DFT results

| formula | space group | observed | functional | calculated smallest valence-to-conduction band gap at the same k-point [eV] |
|---|---|---|---|---|
| α-PbO2-type SnO₂ | Pbcn, #60 | SnO2 (Pbcn): band gap 3.74 eV (film, optical transmission) | revM06 | 5.448 |